compound & space group & system & experimental value & theory & remark & result \\
\hline
CdSnGeZnSe4 & Pm & - & - & GW (G0W0@r2SCAN) & doubtful: differences from other cells or methods may come from unequal k-meshes, smearings or other settings & calculated direct gap Eg,dir 1.589 eV \\
Rh3PtAl4 & Pmmm & at 6 GPa & - & WC & - & mean density of states in a window of roughly ±0.2 eV centred on EF 0.267 states/eV per atom \\
w-BN & - & uniaxial strain ∥ [1-100]: +1.2% & unstrained BN (P63/mmc): optical gap = 5.96 eV (deep-UV photoluminescence) & hybrid DFT (HSE06) & - & calculated band gap 6.64 eV \\
CsCaP & P4/nmm, No. 129 & at a pressure of 8 GPa & - & PBE0 & - & calculated band gap 3.30 eV \\
ScGeTe3 & P-31m, No. 162 & with the lattice vectors of ScSiTe3 & - & GW (G0W0@r2SCAN) & - & calculated direct gap Eg,dir 1.701 eV \\
PdRh2Al3 & P-3m1, No. 164 & - & - & PET-OMAD-S (machine-learned potential) & doubtful: the cell and its end members may not have kept one structure & mixing energy relative to RhAl and PdAl in the Pm-3m structure 35.09 meV atom⁻¹ \\
SiGa & Amm2, No. 38 & - & - & DFT-PBEsol & - & formation enthalpy 0.16 eV per atom \\
K2Ag4BiAs & Pmm2, No. 25 & - & - & hybrid DFT (HSE06) & - & bulk modulus K 21 GPa \\
Nb2Pt & I4/mcm, No. 140 & -0.8% (001) biaxial strain & - & PET-MAD-S 1.6 (machine-learned potential) & - & elastic strain energy 2.407 meV atom⁻¹; average in-plane stress (tensile positive) -2.668 GPa \\
Pd4AuIn & C2/m, No. 12 & at a pressure of 6 GPa & - & DFT (r2SCAN) & - & mean density of states in a window of roughly ±0.2 eV centred on EF 0.394 states/eV per atom \\
MnCoGa & I4mm, No. 107 & - & - & hybrid DFT (HSE06) & doubtful & formation enthalpy -0.29 eV per atom \\
In4AlSb5 & I-4m2 & +0.75% shear strain between [110] and [001] & - & DFT (r2SCAN) & - & elastic strain energy 0.186 meV atom⁻¹; shearing stress (τ) 0.234 GPa \\
ZrPtSe2Te2 & P3m1, No. 156 & - & - & r2SCAN+rVV10 & - & formation enthalpy -0.86 eV per atom \\
PdSnS2 & R-3m, No. 166 & - & - & PET-OMAD-S (machine-learned potential) & - & atomic volume 18.3 Å³ per atom \\
MgRhZn & Imma, No. 74 & - & - & DFT (r2SCAN) & - & formation enthalpy -0.44 eV per atom \\
ordered AgAl0.5Ga0.5SeTe & C2, No. 5 & - & - & DFT-PBEsol & - & bulk modulus K 53 GPa \\
LaAu4 & I4/mmm, No. 139 & - & - & mBEEF & - & formation enthalpy -0.68 eV per atom \\
In3Ga3SeS2Te3 & P1, No. 1 & - & - & rVV10 & - & Hill shear modulus 13.30 GPa; Hill-averaged Young's modulus 33.58 GPa; highest Γ-point phonon frequency of the simulation cell 272.6 cm⁻¹; mixing energy relative to InGaSeTe and InGaSTe in the Cm structure -0.091 meV atom⁻¹; Poisson's ratio (Voigt–Reuss–Hill average) 0.262 \\
ordered In0.5Ga0.25Al0.25P0.75Sb0.25 & Cm, No. 8 & - & - & DFT-PBEsol & without LO-TO splitting & highest optical phonon frequency at Γ 383 cm⁻¹ \\
KTlCu4Nb2S8 & Pm & +1% biaxial strain in the (100) plane & - & DFT-PBEsol & without LO-TO splitting & highest optical phonon frequency at Γ 444 cm⁻¹ \\
C49 HfGe2 & - & - & - & r2SCAN+SOC & - & mean density of states in a window of roughly ±0.2 eV centred on EF 0.261 states/eV per atom \\
CO & Pnma, No. 62 & - & - & r2SCAN+D3(BJ) & doubtful: two programs disagree under rVV10 & atomic volume 20.8 Å³ per atom \\
TiAgZnCd & P4mm & - & - & PET-OMAD-S (machine-learned potential) & - & bulk modulus K 103 GPa \\
rock-salt BaO & Fm-3m & +2.4% biaxial strain in the (001) plane & - & DFT (LDA) & - & atomic volume 21.0 Å³ per atom \\
Li2TiF6 & P-31m, No. 162 & +2.25% [0001]/[1-100] shear strain & - & HSE06+BSE & - & binding energy Eb of the lowest-energy direct exciton 3.303 eV; lowest dipole-allowed exciton energy 4.794 eV; n at 589 nm including e–h interaction 1.666 \\
RbRhSe2 & R3m, No. 160 & - & - & rev-vdW-DF2 & - & harmonic mean of the directional hole effective masses 1.262 m_e \\
TaSiC2 & P6_3mc, No. 186 & - & - & SevenNet-l3i5 (machine-learned potential) & - & atomic volume 12.4 Å³ per atom \\
BaCu2P2 & I4/mmm & - & - & MACE-MPA-0 (machine-learned potential) & - & atomic volume 19.7 Å³ per atom \\
ordered TiS0.25Te1.75 & P3m1, No. 156 & with the lattice vectors of Mo4STe7 & - & rVV10 & - & mean nearest-neighbour distance 2.725 angstrom; average Ti-site bond length (6 nearest neighbors) 2.742 angstrom \\
CoAsO4 & C2/m & +1.2% biaxial strain in the (100) plane & - & r2SCAN+D3(BJ) & - & calculated direct gap Eg,dir 1.952 eV \\
Au & R-3m, No. 166 & - & Au (Fm-3m): volume = 16.88 Å³/atom (293 K, diffraction) & rSCAN & - & atomic volume 17.6 Å³ per atom \\
Sc3BiSeTe5 & Cm & -2% biaxial strain in the (100) plane & - & optB88-vdW & - & calculated direct gap Eg,dir 0.601 eV \\